Relaxed structures from a DFT study of interstitial Fe in GeSe2 (I-42d)

They can include metastable forms and reference structures, such as a clean host or a free molecule. Learned potentials proposed many of the starting structures, and made any amorphous part.

A periodic cell (FeGe16Se32, charge -4, atomic moments summing to 3.5 μB), relaxed in r2SCAN+rVV10 with forces of up to 0.11 eV/Å left:
49
Lattice="-11.5864 0 0 0 -11.5864 0 -5.7932 -5.7932 9.6418" pbc="T T T"
Ge -11.581 -5.795 0.07
Se -2.575 -1.487 0.06
Ge -11.64 -11.382 0.267
Se -4.424 -10.279 1.025
Se -7.201 -7.27 0.99
Se -9.92 -9.873 1.118
Se -10.237 -4.294 1.236
Se -1.366 -7.245 1.354
Se -4.409 -4.341 1.359
Se -7.261 -1.532 1.359
Fe -1.509 -12.324 1.962
Ge -5.831 -8.767 2.214
Ge -11.754 -2.748 2.441
Ge -11.412 -8.703 2.47
Ge -5.796 -2.909 2.885
Se -3.406 -12.831 3.384
Se -12.856 -10.39 3.467
Se -7.258 -10.131 3.535
Se -4.44 -7.36 3.479
Se -7.569 -4.587 3.497
Se -10.067 -13.168 3.744
Se -10.105 -7.172 3.743
Se -12.709 -4.428 3.932
Ge -3.025 -8.864 4.686
Ge -8.576 -8.627 4.835
Ge -14.183 -14.475 4.881
Ge -8.683 -3.094 4.899
Se -7.098 -13.091 5.859
Se -4.319 -4.203 5.911
Se -4.398 -10.291 6.026
Se -9.987 -10.181 5.971
Se -13.306 -7.359 5.963
Se -7.147 -7.3 6.114
Se -12.927 -13.107 6.399
Se -9.968 -4.436 6.355
Ge -8.544 -11.689 7.118
Ge -14.664 -5.797 7.236
Ge -14.456 -11.572 7.318
Ge -8.48 -5.923 7.634
Se -10.787 -7.24 7.845
Se -6.907 -15.796 8.258
Se -10.006 -13.013 8.408
Se -7.193 -10.226 8.376
Se -13.19 -15.994 8.495
Se -15.911 -13.019 8.516
Se -12.996 -10.088 8.468
Se -16.078 -7.126 8.568
Ge -11.466 -11.51 9.641
Ge -11.775 -6.007 9.568

A periodic cell (FeGe16Se32, charge -3, atomic moments summing to 1.3 μB), relaxed in r2SCAN+rVV10 with forces of up to 0.13 eV/Å left:
49
Lattice="-11.5864 0 0 0 -11.5864 0 -5.7932 -5.7932 9.6418" pbc="T T T"
Ge -6.003 -5.74 0.038
Ge -0.072 -5.641 0.03
Ge -5.445 -11.499 0.114
Se -9.613 -10.341 1.195
Fe -7.613 -9.111 1.204
Se -1.516 -7.036 1.215
Se -4.41 -4.346 1.177
Se -7.085 -1.367 1.153
Se -7.645 -6.739 1.338
Se -10.157 -4.306 1.308
Se -1.39 -1.324 1.309
Se -3.886 -10.545 1.616
Ge -11.504 -8.75 2.118
Ge -5.537 -8.949 2.206
Ge -5.769 -2.87 2.429
Ge -11.637 -2.861 2.46
Se -7.301 -10.178 3.547
Se -4.373 -7.329 3.501
Se -12.925 -10.07 3.613
Se -10.181 -7.289 3.552
Se -7.29 -4.227 3.647
Se -10.175 -13.004 3.665
Se -13.033 -4.323 3.695
Se -4.317 -13.136 3.754
Ge -8.721 -8.686 4.751
Ge -14.386 -8.618 4.77
Ge -8.701 -14.381 4.894
Ge -14.53 -3.017 5.01
Se -4.322 -10.117 5.876
Se -7.217 -7.238 5.884
Se -10.095 -4.377 5.968
Se -13.084 -13.04 6.096
Se -10.155 -10.081 6.068
Se -13.078 -7.2 6.058
Se -7.321 -12.971 6.192
Se -4.269 -4.492 6.206
Ge -14.531 -11.508 7.194
Ge -8.599 -5.8 7.17
Ge -8.771 -11.485 7.391
Ge -14.38 -5.896 7.726
Se -16.257 -7.491 8.171
Se -13.035 -10.037 8.285
Se -10.086 -7.228 8.331
Se -7.206 -15.987 8.434
Se -16.066 -12.882 8.374
Se -7.219 -9.964 8.382
Se -10.288 -12.995 8.502
Se -12.385 -15.489 8.778
Ge -17.204 -5.873 9.566

A periodic cell (FeGe16Se32, charge -3, atomic moments summing to 1.1 μB), relaxed in r2SCAN+rVV10:
49
Lattice="-11.5864 0 0 0 -11.5864 0 -5.7932 -5.7932 9.6418" pbc="T T T"
Ge -5.702 -11.408 0.015
Ge -11.185 -6.138 0.016
Ge -5.782 -5.854 0.068
Ge -0.182 -0.082 0.061
Se -10.183 -10.183 1.098
Se -1.325 -7.385 1.088
Se -7.19 -1.363 1.121
Se -4.355 -4.33 1.21
Se -4.253 -10.137 1.411
Se -7.186 -7.229 1.402
Se -9.813 -4.869 1.439
Se -1.668 -12.559 1.63
Ge -11.786 -2.902 1.912
Ge -11.594 -8.803 2.421
Ge -5.79 -2.833 2.377
Ge -5.707 -8.674 2.562
Se -10.204 -13.169 3.331
Se -13.015 -4.324 3.425
Se -4.337 -13.04 3.635
Se -10.164 -7.367 3.644
Se -7.167 -4.268 3.642
Se -13.097 -10.084 3.737
Se -7.195 -10.136 3.701
Se -4.323 -7.213 3.812
Ge -14.425 -2.978 4.73
Ge -8.76 -2.838 4.687
Ge -8.751 -8.775 4.888
Ge -14.372 -8.56 5.057
Se -12.933 -13.063 5.851
Se -7.313 -7.181 5.898
Se -10.16 -4.343 5.88
Se -7.349 -13.037 6.037
Se -10.192 -10.249 6.021
Se -4.162 -4.41 5.987
Se -4.239 -10.169 6.12
Se -13.008 -7.173 6.308
Ge -14.38 -11.743 7.177
Ge -8.698 -5.714 7.152
Ge -8.657 -11.505 7.37
Ge -14.503 -5.711 7.703
Se -7.165 -15.919 8.292
Se -15.701 -13.367 8.264
Se -12.679 -15.687 8.357
Se -12.981 -10.265 8.402
Se -10.147 -13.061 8.483
Se -7.581 -9.673 8.46
Se -10.053 -7.118 8.488
Se -16.413 -7.642 8.657
Fe -17.182 -9.664 9.509

A periodic cell (FeGe16Se32, charge -1, atomic moments summing to 2.9 μB), relaxed in r2SCAN+rVV10 with forces of up to 0.13 eV/Å left:
49
Lattice="-11.5864 0 0 0 -11.5864 0 -5.7932 -5.7932 9.6418" pbc="T T T"
Ge -5.851 -11.581 0.027
Ge -0.031 -11.564 0.02
Se -1.507 -7.03 0.989
Se -4.389 -4.491 1.046
Se -10.164 -10.034 1.079
Se -7.265 -1.544 1.134
Se -1.42 -1.368 1.332
Se -4.452 -10.262 1.409
Se -10.055 -4.285 1.388
Se -7.359 -7.211 1.451
Ge -11.624 -8.574 2.283
Ge -5.801 -3.017 2.312
Ge -5.89 -8.723 2.515
Ge -11.524 -2.807 2.508
Se -4.407 -13.12 3.528
Se -13.056 -10.057 3.468
Se -10.185 -7.243 3.643
Se -4.4 -7.24 3.64
Se -13.02 -4.301 3.609
Se -7.254 -4.339 3.616
Se -10.112 -12.958 3.745
Se -7.315 -10.171 3.731
Ge -2.864 -8.65 4.763
Ge -2.958 -2.92 4.79
Ge -8.596 -14.389 4.912
Ge -8.82 -8.742 4.889
Se -13.091 -13.054 5.946
Se -4.27 -10.156 5.908
Se -10.145 -4.333 5.915
Se -7.345 -7.22 5.981
Se -13.066 -7.242 6.063
Se -4.342 -4.366 6.051
Se -10.139 -10.152 6.208
Se -7.29 -12.996 6.315
Ge -14.468 -11.576 7.193
Ge -8.795 -5.791 7.184
Ge -14.51 -5.81 7.3
Ge -8.648 -11.263 7.815
Se -6.812 -9.699 8.251
Se -13.022 -15.906 8.413
Se -7.292 -15.93 8.359
Se -10.68 -13.564 8.43
Se -13.008 -10.224 8.447
Se -16.048 -7.256 8.408
Fe -8.255 -13.595 8.537
Se -15.929 -12.903 8.483
Se -10.167 -7.218 8.474
Ge -11.682 -11.846 9.623
Ge -17.296 -11.275 9.583

A periodic cell (FeGe32Se64, charge -1, atomic moments summing to 2.9 μB), relaxed in r2SCAN+rVV10:
97
Lattice="0 -11.5864 -9.6418 -11.5864 0 -9.6418 11.5864 0 -9.6418" pbc="T T T"
Se -1.396 -10.102 -25.217
Ge -2.869 -8.683 -24.01
Ge 2.868 -8.725 -24.022
Se -4.344 -10.128 -22.856
Se 1.55 -10.143 -22.709
Se -1.446 -7.271 -22.748
Ge -2.899 -5.784 -21.609
Ge 3.015 -11.275 -21.121
Se 4.844 -9.717 -20.698
Se -7.246 -10.164 -20.471
Se 1.507 -7.212 -20.459
Se -1.484 -10.282 -20.412
Se -4.391 -7.218 -20.444
Se -1.442 -4.346 -20.415
Ge -11.56 -11.546 -19.268
Ge 5.909 -11.289 -19.333
Ge 0.051 -5.777 -19.258
Se 1.479 -10.321 -18.27
Se -4.378 -10.148 -18.087
Se -1.359 -7.299 -18.121
Se -4.434 -4.255 -18.147
Se -1.402 -1.415 -18.062
Se -10.141 -10.106 -18.037
Se -7.27 -7.247 -18.025
Se 4.421 -7.173 -17.971
Se 1.472 -4.327 -18.033
Se 7.36 -10.094 -17.89
Ge 0.095 -8.826 -17.021
Ge -5.816 -8.723 -16.847
Ge 11.581 -8.655 -16.838
Ge 5.872 -8.626 -16.792
Ge 0.041 -2.854 -16.839
Ge 5.797 -2.936 -16.84
Se -1.406 -10.151 -15.755
Se 1.486 -7.351 -15.782
Se -7.261 -4.271 -15.755
Se 4.421 -10.129 -15.662
Se -4.324 -7.256 -15.728
Se -1.482 -4.304 -15.736
Se 4.304 -4.342 -15.676
Se -4.381 -1.424 -15.72
Se -7.233 -10.146 -15.59
Se -10.109 -7.257 -15.644
Se 1.461 -1.437 -15.579
Se 7.269 -7.201 -15.517
Ge -2.801 -8.656 -14.556
Ge 2.907 -8.74 -14.494
Ge -2.966 -2.899 -14.523
Ge 2.951 -2.862 -14.372
Ge 8.664 -2.892 -14.381
Se 1.422 -4.412 -13.384
Se 1.46 -10.166 -13.28
Se -4.227 -10.101 -13.348
Se -7.245 -7.166 -13.342
Se -1.424 -7.197 -13.307
Se -4.354 -4.384 -13.305
Se -1.525 -1.467 -13.311
Se -7.246 -1.445 -13.266
Se 4.288 -7.278 -13.243
Se -10.104 -4.32 -13.21
Se 7.239 -4.295 -13.11
Se 4.302 -1.47 -13.02
Ge -2.824 -11.524 -12.068
Ge -2.891 -5.793 -12.057
Ge 2.785 -5.845 -12.1
Ge -8.685 -0.007 -12.05
Ge -8.646 -5.775 -12.037
Ge -2.933 -0.041 -12.04
Se -1.372 -10.088 -10.868
Se -4.362 -7.258 -10.895
Se 4.265 -4.385 -10.909
Se -1.415 -4.322 -10.901
Se 0.92 -1.969 -10.91
Se -4.396 -1.486 -10.86
Se 1.392 -7.255 -10.815
Se -7.2 -4.351 -10.817
Fe 3.325 -1.99 -10.773
Se -10.133 -1.426 -10.827
Se 7.312 -1.289 -10.79
Ge -0.069 -0.282 -9.654
Ge -5.74 -5.796 -9.627
Ge -0.059 -5.795 -9.623
Ge 5.739 -5.791 -9.596
Ge -5.806 -0.037 -9.63
Se 4.243 -1.203 -8.692
Se -1.491 -7.276 -8.444
Se -4.309 -4.322 -8.443
Se -7.228 -1.468 -8.395
Se 1.365 -4.484 -8.264
Se -1.55 -1.447 -8.191
Ge 5.69 -2.755 -7.36
Ge -0.073 -2.955 -7.148
Se 1.419 -1.49 -6.016
Se -1.48 -4.379 -5.88
Se -4.402 -1.482 -5.945
Ge 2.897 -2.892 -4.823
Se -1.43 -1.453 -3.594

A periodic cell (FeGe16Se32, charge -1, atomic moments summing to 2.9 μB), relaxed in r2SCAN+rVV10 with forces of up to 0.13 eV/Å left:
49
Lattice="-11.5864 0 0 0 -11.5864 0 -5.7932 -5.7932 9.6418" pbc="T T T"
Ge -6.068 -11.438 0.088
Ge -5.696 -5.769 0.125
Se -10.168 -4.368 1.085
Se -1.351 -1.46 1.086
Se -10.11 -10.146 1.242
Se -4.437 -10.053 1.165
Se -7.222 -7.255 1.212
Se -1.446 -7.269 1.222
Se -7.125 -1.488 1.342
Fe -4.814 -2.255 1.494
Se -4.294 -4.569 1.611
Ge -11.556 -2.917 2.346
Ge -11.581 -8.704 2.441
Ge -5.811 -8.662 2.482
Se -3.837 -12.629 3.386
Se -13.089 -10.173 3.545
Se -7.768 -4.69 3.484
Ge -5.78 -3.206 3.512
Se -10.092 -7.234 3.575
Se -12.995 -4.254 3.643
Se -10.156 -13.133 3.654
Se -7.234 -10.123 3.693
Se -4.357 -7.277 3.741
Ge -14.359 -14.204 4.737
Ge -8.843 -3.14 4.847
Ge -14.441 -8.729 4.859
Ge -8.73 -8.696 4.859
Se -4.352 -4.169 5.741
Se -7.281 -13.211 5.891
Se -10.173 -10.207 5.973
Se -13.001 -7.202 5.963
Se -12.911 -13.012 6.2
Se -4.254 -10.117 6.167
Se -7.318 -7.327 6.191
Se -10.263 -4.386 6.292
Ge -14.509 -5.683 7.047
Ge -8.713 -11.71 7.121
Ge -14.381 -11.564 7.343
Ge -8.748 -5.853 7.372
Se -7.286 -10.243 8.313
Se -15.9 -7.163 8.287
Se -13.156 -15.818 8.352
Se -10.133 -13.049 8.444
Se -7.258 -15.963 8.477
Se -15.905 -13.022 8.454
Se -12.99 -10.118 8.608
Se -10.319 -7.177 8.648
Ge -5.847 -11.619 9.6
Ge -17.284 -5.777 9.589

A periodic cell (FeGe32Se64, charge -1, atomic moments summing to 2.9 μB), relaxed in r2SCAN+rVV10:
97
Lattice="0 -11.5864 -9.6418 -11.5864 0 -9.6418 11.5864 0 -9.6418" pbc="T T T"
Se -1.486 -10.134 -25.454
Se 1.351 -10.116 -22.995
Se -4.275 -10.091 -22.864
Se -1.433 -7.23 -22.933
Ge -2.825 -11.536 -21.67
Ge 2.812 -11.48 -21.713
Ge -2.907 -5.855 -21.671
Ge 2.799 -5.805 -21.673
Se -7.172 -10.227 -20.627
Se 4.248 -9.955 -20.623
Se -4.388 -7.273 -20.504
Se -1.443 -10.094 -20.393
Se 1.41 -7.267 -20.42
Se -1.518 -4.407 -20.405
Ge -11.43 -11.562 -19.39
Ge 5.545 -11.402 -19.276
Ge -0.007 -11.566 -19.221
Ge -5.76 -5.804 -19.203
Ge -0.023 -5.817 -19.216
Se -10.081 -10.066 -18.158
Se 7.145 -9.968 -18.236
Se -7.239 -7.357 -18.163
Se -1.271 -1.42 -18.188
Se -4.364 -10.186 -18.053
Se 1.494 -4.374 -18.105
Se 1.426 -10.155 -17.97
Se -1.452 -7.231 -17.959
Se 4.337 -7.139 -18.025
Se -4.348 -4.565 -17.713
Ge -5.835 -8.754 -16.867
Ge 5.806 -8.593 -16.871
Ge 0.107 -2.875 -16.913
Ge -0.013 -8.7 -16.782
Se -7.805 -4.591 -15.959
Ge -5.705 -3.328 -15.864
Se -3.808 -1.04 -15.949
Se -10.145 -7.204 -15.761
Se 4.398 -10.085 -15.681
Se 1.526 -1.41 -15.716
Se -7.305 -10.153 -15.649
Se -1.456 -10.164 -15.602
Se -4.408 -7.35 -15.595
Se 1.435 -7.25 -15.594
Se 7.278 -7.201 -15.644
Se 4.362 -4.299 -15.646
Se -1.353 -4.218 -15.645
Ge -2.769 -2.62 -14.58
Ge -8.754 -8.66 -14.506
Ge 2.949 -8.665 -14.453
Ge 8.731 -8.694 -14.505
Ge -2.93 -8.763 -14.392
Ge 8.668 -2.948 -14.438
Ge 2.928 -2.841 -14.449
Se -4.375 -4.187 -13.639
Se -7.225 -1.611 -13.498
Se 1.545 -10.185 -13.305
Se -7.344 -7.224 -13.258
Se -4.344 -10.238 -13.182
Se -1.534 -7.252 -13.242
Se 4.374 -7.207 -13.239
Se 7.238 -4.358 -13.188
Se 1.5 -4.298 -13.247
Se 4.299 -1.364 -13.211
Se -10.284 -4.325 -13.099
Se -1.34 -1.445 -13.086
Ge -3.009 -5.677 -12.197
Ge -8.572 -0.111 -12.215
Ge 2.943 -5.745 -12.031
Ge 8.703 -0.084 -11.976
Se -1.485 -4.327 -10.954
Se -1.402 -10.181 -10.891
Se -4.395 -7.171 -10.927
Se 1.448 -7.193 -10.901
Se -7.29 -4.346 -10.899
Se -10.042 -1.467 -10.945
Se -4.291 -1.434 -10.891
Se 1.481 -1.373 -10.791
Se 4.35 -4.337 -10.737
Se 7.083 -1.357 -10.706
Ge -5.83 -5.761 -9.69
Ge -0.08 -5.779 -9.748
Ge -5.76 -0.031 -9.686
Se -1.47 -7.272 -8.547
Se -4.37 -4.323 -8.49
Se 1.338 -4.336 -8.524
Se -7.214 -1.441 -8.458
Se -1.497 -1.431 -8.448
Se 4.503 -1.442 -8.366
Fe 6.793 -2.21 -8.18
Ge -0.003 -8.666 -7.307
Ge -0.086 -2.92 -7.261
Ge -5.781 -2.887 -7.243
Se -1.532 -4.379 -6.078
Se -4.347 -1.475 -5.99
Se 1.309 -1.524 -5.971
Ge 2.742 -3.076 -4.878
Se -1.468 -1.532 -3.562

A periodic cell (FeGe16Se32, atomic moments summing to 2.2 μB), relaxed in r2SCAN+rVV10:
49
Lattice="-11.5864 0 0 0 -11.5864 0 -5.7932 -5.7932 9.6418" pbc="T T T"
Ge -11.504 -5.781 0.001
Ge -5.848 -5.814 0.013
Se -7.328 -1.465 1.049
Se -10.062 -10.137 1.082
Se -4.395 -10.181 1.221
Se -1.346 -7.287 1.169
Se -7.286 -7.247 1.249
Se -10.099 -4.387 1.238
Se -4.447 -4.311 1.192
Se -1.39 -1.468 1.225
Fe -8.606 -11.509 2.441
Ge -11.529 -8.718 2.421
Ge -5.794 -8.677 2.407
Ge -5.859 -2.854 2.421
Ge -11.582 -2.964 2.549
Se -13.287 -4.478 3.482
Se -4.397 -13.02 3.61
Se -13.011 -10.161 3.584
Se -10.095 -7.278 3.642
Se -4.308 -7.251 3.575
Se -7.318 -4.257 3.627
Se -10.057 -12.798 3.77
Se -7.151 -10.165 3.786
Ge -2.961 -2.969 4.744
Ge -14.446 -8.698 4.787
Ge -8.659 -14.355 4.907
Ge -8.716 -8.695 4.932
Se -13.065 -13.1 5.912
Se -4.303 -10.151 5.984
Se -13.034 -7.247 6.014
Se -7.24 -7.213 6.042
Se -10.126 -4.291 6.006
Se -4.399 -4.341 6.042
Se -7.203 -13.019 6.207
Se -10.141 -10.106 6.181
Ge -14.469 -11.648 7.157
Ge -14.514 -5.803 7.177
Ge -8.692 -5.75 7.219
Ge -8.677 -11.569 7.353
Se -13.062 -15.906 8.341
Se -15.926 -13.057 8.36
Se -13.052 -10.2 8.381
Se -15.924 -7.281 8.38
Se -10.157 -7.203 8.394
Se -7.24 -15.935 8.454
Se -10.14 -13.038 8.515
Se -7.243 -10.126 8.55
Ge -5.803 -5.866 9.601
Ge -11.619 -5.747 9.552

A periodic cell (FeGe16Se32, charge +3, net moment 5 μB), relaxed in HSE06:
49
Lattice="-11.5864 0 0 0 -11.5864 0 -5.7932 -5.7932 9.6418" pbc="T T T"
Ge -5.826 -11.567 0.084
Ge -11.543 -5.808 0.093
Se -10.207 -10.203 1.23
Se -4.326 -10.158 1.206
Se -7.174 -7.189 1.217
Se -1.456 -7.222 1.212
Se -10.154 -4.274 1.199
Se -7.213 -1.513 1.195
Se -4.347 -4.378 1.305
Se -1.443 -1.428 1.309
Ge -11.604 -8.685 2.411
Ge -5.768 -8.694 2.4
Ge -11.589 -2.993 2.543
Ge -5.784 -2.797 2.539
Se -10.162 -13.046 3.623
Se -13.024 -10.119 3.623
Se -7.243 -10.133 3.554
Se -4.341 -7.258 3.605
Se -10.129 -7.238 3.553
Se -7.203 -4.318 3.637
Se -4.281 -12.998 3.677
Se -13.09 -4.381 3.683
Ge -8.687 -8.687 4.726
Ge -2.903 -8.69 4.814
Ge -8.695 -2.893 4.81
Ge -14.484 -14.483 4.913
Se -7.265 -13.021 6.009
Se -4.321 -10.157 6.011
Se -10.161 -10.084 5.966
Se -7.21 -7.295 5.966
Se -13.069 -7.249 6.029
Se -10.12 -4.377 5.985
Se -13.033 -13.045 6.087
Se -4.343 -4.338 6.09
Ge -8.775 -11.587 7.106
Ge -8.603 -5.791 7.097
Ge -14.472 -11.565 7.235
Ge -14.494 -5.817 7.242
Se -7.194 -10.142 8.322
Se -10.169 -7.234 8.327
Se -12.976 -15.989 8.4
Se -7.315 -15.942 8.436
Se -15.971 -12.975 8.421
Se -13.008 -10.111 8.416
Se -15.955 -7.258 8.441
Se -10.058 -13.014 8.454
Ge -11.6 -11.615 9.538
Ge -5.791 -5.756 9.543
Fe -8.687 -8.699 9.63

A periodic cell (FeGe16Se32, charge +3, net moment 3 μB), relaxed in HSE06 with forces of up to 0.10 eV/Å left:
49
Lattice="-11.5864 0 0 0 -11.5864 0 -5.7932 -5.7932 9.6418" pbc="T T T"
Ge -11.56 -5.8 0.045
Ge -5.814 -11.567 0.055
Se -10.184 -10.168 1.21
Se -4.343 -10.147 1.206
Se -7.21 -7.24 1.177
Se -1.442 -7.241 1.181
Se -10.168 -4.3 1.206
Se -7.21 -1.504 1.187
Se -1.448 -1.371 1.349
Se -4.365 -4.423 1.353
Ge -11.598 -8.678 2.411
Ge -5.781 -8.685 2.406
Ge -11.594 -2.95 2.505
Ge -5.795 -2.832 2.516
Se -10.109 -7.24 3.548
Se -10.132 -13.049 3.604
Se -13.014 -10.107 3.635
Se -7.232 -10.136 3.571
Se -4.336 -7.257 3.613
Se -7.224 -4.329 3.629
Se -4.291 -13.012 3.653
Se -13.076 -4.356 3.659
Ge -8.684 -8.688 4.747
Ge -14.476 -8.677 4.826
Ge -8.697 -2.898 4.817
Ge -14.487 -14.479 4.898
Se -7.264 -13.053 6.031
Se -4.311 -10.169 5.985
Se -10.148 -10.103 5.969
Se -7.23 -7.284 5.991
Se -13.061 -7.228 6.029
Se -10.132 -4.368 5.989
Se -13.039 -13.053 6.086
Se -4.351 -4.357 6.058
Ge -8.742 -11.582 7.132
Ge -8.64 -5.785 7.131
Ge -14.474 -11.571 7.243
Ge -14.496 -5.805 7.25
Se -7.147 -10.155 8.28
Se -10.225 -7.217 8.286
Se -13.009 -15.959 8.428
Se -7.278 -15.947 8.422
Se -15.929 -13.004 8.447
Se -13.008 -10.129 8.425
Se -10.072 -12.997 8.452
Se -15.941 -7.24 8.458
Ge -11.595 -11.601 9.589
Fe -8.691 -8.699 9.629
Ge -5.799 -5.772 9.596

A periodic cell (FeGe16Se32, charge +2, net moment 4 μB), relaxed in HSE06:
49
Lattice="-11.5864 0 0 0 -11.5864 0 -5.7932 -5.7932 9.6418" pbc="T T T"
Ge -5.802 -11.57 0.043
Ge -11.562 -5.807 0.054
Se -10.193 -10.151 1.197
Se -4.334 -10.148 1.198
Se -7.197 -7.23 1.187
Se -1.458 -7.227 1.194
Se -10.178 -4.29 1.202
Se -7.191 -1.5 1.187
Se -4.371 -4.437 1.349
Se -1.425 -1.367 1.339
Ge -11.601 -8.673 2.398
Ge -5.783 -8.701 2.393
Ge -11.59 -2.944 2.508
Ge -5.782 -2.837 2.505
Se -10.141 -13.057 3.63
Se -13.019 -10.102 3.618
Se -7.246 -10.148 3.553
Se -4.352 -7.282 3.613
Se -10.129 -7.242 3.562
Se -7.215 -4.316 3.634
Se -4.294 -13.028 3.661
Se -13.064 -4.352 3.667
Ge -8.681 -8.691 4.725
Ge -2.899 -8.694 4.815
Ge -8.686 -2.896 4.82
Ge -14.477 -14.483 4.901
Se -7.265 -13.029 6.019
Se -4.309 -10.158 6.011
Se -10.132 -10.094 5.971
Se -7.242 -7.282 5.978
Se -13.088 -7.238 6.028
Se -10.12 -4.365 5.989
Se -13.039 -13.045 6.088
Se -4.341 -4.338 6.071
Ge -8.739 -11.578 7.136
Ge -8.638 -5.792 7.13
Ge -14.47 -11.567 7.246
Ge -14.499 -5.802 7.25
Se -7.146 -10.163 8.295
Se -10.222 -7.218 8.286
Se -13.013 -15.974 8.436
Se -7.291 -15.971 8.441
Se -15.934 -12.989 8.447
Se -10.078 -12.99 8.447
Se -13.019 -10.119 8.439
Se -15.937 -7.257 8.449
Ge -11.601 -11.6 9.583
Fe -8.691 -8.698 9.638
Ge -5.78 -5.777 9.585

A periodic cell (FeGe16Se32, net moment 2 μB), relaxed in HSE06:
49
Lattice="-11.5864 0 0 0 -11.5864 0 -5.7932 -5.7932 9.6418" pbc="T T T"
Ge -5.799 -11.564 0.01
Se -10.26 -10.171 1.229
Se -4.329 -10.138 1.177
Se -1.478 -7.274 1.188
Se -7.138 -7.219 1.225
Se -10.185 -4.328 1.191
Se -7.173 -1.495 1.185
Se -1.474 -1.432 1.343
Se -4.298 -4.384 1.365
Ge -11.679 -8.679 2.41
Ge -5.753 -8.708 2.416
Ge -11.556 -2.956 2.458
Ge -5.765 -2.86 2.495
Se -10.147 -7.247 3.505
Se -10.147 -13.029 3.626
Se -7.251 -10.127 3.555
Se -13.039 -4.355 3.649
Se -4.31 -13.033 3.688
Se -13.032 -10.139 3.696
Se -4.349 -7.316 3.691
Se -7.231 -4.298 3.653
Ge -8.717 -8.674 4.71
Ge -8.684 -14.433 4.819
Ge -14.445 -14.492 4.869
Ge -14.5 -8.747 4.895
Se -10.17 -10.118 5.872
Se -7.278 -7.207 5.89
Se -12.971 -13.038 5.98
Se -7.278 -12.982 6.033
Se -4.324 -4.354 6.029
Se -10.118 -4.3 6.008
Se -4.279 -10.224 6.128
Se -13.097 -7.261 6.081
Ge -8.68 -5.784 7.127
Ge -8.726 -11.47 7.15
Ge -14.398 -11.684 7.292
Ge -14.523 -5.801 7.267
Se -7.299 -9.958 8.241
Se -10.239 -7.216 8.269
Se -7.286 -15.983 8.419
Se -10.076 -12.937 8.417
Se -12.98 -10.156 8.437
Se -13.079 -15.952 8.477
Se -15.649 -13.178 8.546
Se -15.961 -7.249 8.465
Ge -5.774 -11.648 9.511
Ge -11.532 -11.559 9.639
Fe -8.762 -8.618 9.603
Ge -5.847 -5.818 9.63

A periodic cell (FeGe16Se32, charge -1, net moment 3 μB), relaxed in HSE06:
49
Lattice="-11.5864 0 0 0 -11.5864 0 -5.7932 -5.7932 9.6418" pbc="T T T"
Ge -11.41 -5.73 0.073
Ge -11.606 -0.18 0.072
Se -10.075 -10.142 1.033
Se -7.252 -1.481 0.957
Se -1.25 -7.325 1.121
Se -4.495 -4.304 1.088
Se -4.396 -10.184 1.206
Se -7.249 -7.247 1.226
Se -1.35 -1.571 1.339
Se -10.139 -4.397 1.449
Fe -8.47 -11.446 2.345
Ge -11.463 -8.736 2.403
Ge -5.737 -8.636 2.401
Ge -5.863 -2.862 2.367
Ge -11.657 -3.068 2.963
Se -2.022 -4.707 3.357
Se -4.199 -7.197 3.474
Se -4.4 -13.095 3.591
Se -12.953 -10.143 3.578
Se -10.038 -7.305 3.631
Se -7.289 -4.202 3.647
Se -9.883 -12.668 3.804
Se -7.072 -10.095 3.773
Ge -14.413 -8.677 4.734
Ge -3.042 -3.137 4.693
Ge -8.584 -14.235 4.904
Ge -8.645 -8.691 4.932
Se -13.068 -13.21 5.726
Se -4.257 -10.182 5.871
Se -13.053 -7.257 6.04
Se -7.193 -7.182 6.013
Se -10.021 -4.239 5.976
Se -10.02 -10.067 6.25
Se -4.459 -4.333 6.168
Se -7.113 -13.061 6.335
Ge -14.435 -11.729 7.003
Ge -14.543 -5.824 7.198
Ge -8.628 -5.714 7.2
Ge -8.579 -11.561 7.402
Se -13.036 -10.276 8.224
Se -13.054 -15.94 8.326
Se -15.876 -12.997 8.346
Se -10.121 -7.177 8.31
Se -7.164 -16.005 8.523
Se -10.093 -13.026 8.498
Se -15.888 -7.3 8.451
Se -7.199 -10.115 8.639
Ge -11.569 -5.75 9.505
Ge -11.653 -11.621 9.575

A periodic cell (FeGe16Se32, charge -2, net moment 4 μB), relaxed in HSE06:
49
Lattice="-11.5864 0 0 0 -11.5864 0 -5.7932 -5.7932 9.6418" pbc="T T T"
Ge -11.291 -5.986 0.156
Ge -5.951 -5.903 0.615
Se -4.261 -3.713 0.759
Se -1.98 -0.885 1.044
Se -7.599 -7.844 1.05
Se -10.225 -10.149 1.152
Fe -1.924 -3.288 1.192
Se -7.216 -1.335 1.185
Se -4.477 -10.192 1.278
Se -1.327 -7.31 1.265
Se -9.707 -4.917 1.525
Ge -11.081 -2.978 1.871
Ge -5.606 -2.655 2.309
Ge -6.053 -8.841 2.428
Ge -11.596 -8.81 2.514
Se -9.978 -13.046 3.38
Se -12.95 -4.272 3.437
Se -4.497 -7.358 3.524
Se -7.032 -4.186 3.472
Se -13.122 -10.201 3.662
Se -4.318 -12.948 3.798
Se -7.224 -10.283 3.903
Se -10.21 -7.45 3.856
Ge -8.533 -14.35 4.684
Ge -14.392 -2.936 4.734
Ge -3.031 -8.746 4.785
Ge -8.689 -8.824 5.017
Se -10.032 -4.243 5.732
Se -4.317 -4.359 5.922
Se -12.99 -13.114 6.012
Se -13.192 -7.299 5.99
Se -7.283 -7.222 6.049
Se -7.258 -12.942 6.117
Se -4.313 -10.263 6.072
Se -10.095 -10.14 6.385
Ge -8.704 -5.634 7.094
Ge -14.603 -5.858 7.209
Ge -14.378 -11.655 7.269
Ge -8.737 -11.688 7.546
Se -7.169 -15.776 8.141
Se -10.337 -7 8.094
Se -15.915 -13.164 8.296
Se -13.213 -15.934 8.355
Se -12.927 -10.34 8.486
Se -16.085 -7.21 8.515
Se -7.012 -10.273 8.658
Se -10.085 -13.032 8.826
Ge -11.667 -17.276 9.544
Ge -6.014 -17.269 9.583
